compound; space group; case; measured; theory; volume [Å³/atom]
NbAuPd; Cmme; -; -; HSE06 hybrid DFT; 16.6
LaPtZn2; R3m; -; -; vdW-DF-C09; 20.3
Ca2Pt2Ga; C2/m; -; -; HSE06 hybrid DFT; 21.4
thionyl dichloride (SOCl2); P21/m; P = 2 GPa; -; HSE06+D3(BJ); 21.0
Ca3Pd2Au; P4/mmm; -; -; MACE-MPA-0 (machine-learned potential); 22.6
15R-ZnS; R3m; -; volume 19.85 Å³/atom (15-layer polytype, diffraction); Stillinger-Weber (force field); 19.7
CuAl5; C2/m; -; -; MACE-MPA-0 (machine-learned potential); 15.6
ScW; P4/nmm; -; -; r2SCAN meta-GGA; 19.8
trigonal Se; P3121; -; volume 27.10 Å³/atom (diffraction); rev-vdW-DF2; 25.2
GeSi3O8; Pmmm; -; -; GGA-PBEsol; 8.2
Y2H2SeS3; Pm; -1.5% uniaxial strain along [010]; -; optB88-vdW; 21.6
alpha-Ti; P63/mmc; -1% uniaxial strain along [0001]; unstrained Ti (P63/mmc): volume 17.64 Å³/atom (diffraction); PET-MAD-S 1.6 (machine-learned potential); 17.3
Al3BN2P2; P-4m2; -; -; DFT-LDA; 12.5
Na2Ga2S3Se; P3m1; P = 3 GPa; -; HSE06+D3(BJ); 21.2
SrNi2As2; I4/mmm; -1.5% biaxial strain in the (100) plane; -; optB88-vdW; 18.1
Mo4W3Al; Pmmm; -; -; r2SCAN meta-GGA; 15.6